Computed values

1. SnZnS2 in P3m1: LDA lowest zone-centre optic mode frequency (negative when imaginary) 57.39 1/cm
2. ringwoodite (magnesium orthosilicate), +2% (110) biaxial strain: SevenNet-l3i5 (machine-learned potential) E(ε) − E(0) 8.348 meV per atom, average in-plane stress (tensile positive) 6.794 GPa
3. Al₃NiTi₂ in #166: PET-OMat-S (machine-learned potential) C44 88.63 GPa, Poisson's ratio (Hill) 0.218, isotropic aggregate VP 7.492 km s⁻¹, vt (polycrystal) 4.501 km s⁻¹, Debye temperature derived from elastic moduli 601.5 K
4. CTe₂ (carbon ditelluride) in #205, at 1.5 GPa: HSE06+D3(BJ) calculated band gap 1.13 eV
5. CdCu₂PbS₂Se₂ in #5, +1.2% shear, axes [010] and [100]: GGA-PBEsol calculated band gap 0.00 eV
6. CaCd₃F₈ in #221: GGA-PBEsol bulk modulus B0 104 GPa
7. GaCl₃ (gallium(III) chloride) in #2, at 1.5 GPa: r2SCAN+D3(BJ) lowest zone-centre optic mode frequency (negative when imaginary) 54.37 1/cm
8. TiS in P63/mmc, -3.6% uniaxial strain along [1-100]: vdW-DF2 cell volume per atom 16.0 Å³/atom; vs measured: unstrained TiS (P63/mmc): volume 15.18 Å³/atom (diffraction)
9. KAu (potassium auride) in #225: LDA (remark: without LO-TO splitting) top zone-centre optical mode 113 1/cm
10. AlAtTe in #2: LDA largest normal-mode wavenumber at the simulation cell's Brillouin-zone center 374.3 1/cm
11. Cl₂LiO₄Sb₃ in #38, +3% (100) biaxial strain: vdW-DF3-opt2 cell volume per atom 17.4 Å³/atom
12. AlInN₂ in #156, -0.5% (112̄0) biaxial strain: OFR2 calculated band gap 0.97 eV; vs measured: Al0.5In0.5N (alloy, wurtzite, P63mc): optical gap 2.56 eV (film, sputtered on sapphire, degenerate n-type 10^20-10^21 cm-3, Burstein-Moss shifted)
13. AlGaSc₂ in #225: HSE bulk modulus B0 79 GPa
14. rock-salt barium telluride in #225: PET-OMat-S (machine-learned potential) (remark: without LO-TO splitting) top zone-centre optical mode 87 1/cm
15. AgBaScSeTe₂ in #63: r²SCAN density 5.956 g/cm^3, nearest-neighbor distance averaged over all atoms 2.827 Å, unit cell dimension a 4.375 Å, cell length b 14.70 Å, cell length c 10.83 Å, avg. distance from Se to its 3 NNs 2.721 Å
16. In2Ga2As3Sb in P3m1, +1% biaxial strain in the (0001) plane: r²SCAN cell volume per atom 27.6 Å³/atom